compound & space group & system & functional & atomic volume [Å3/atom] & expt. \\
\hline
cubic O6PbSr2Ti & Fm-3m & - & r²SCAN & 13.5 & - \\
tetragonal ordered Hf0.75Ti0.25O2 & P-4m2 & - & SevenNet-l3i5 (machine-learned potential) & 11.0 & - \\
B4 MgO & - & - & rigid-ion Morse (force field) & 12.1 & MgO (Fm-3m): volume = 9.35 Å³/atom (300 K, diffraction) \\
monoclinic Ag6AuIn4Ni & Cm & -2% biaxial strain in the (010) plane & r²SCAN & 17.9 & - \\